How well do first-principles methods describe C5H11ClN4O (P21)?

### Volume
| source | value | notes |
|---|---|---|
| r2SCAN+rVV10 | 8.76 Å³/atom | calculated |
| lab | 9.14 Å³/atom | 150 K, diffraction |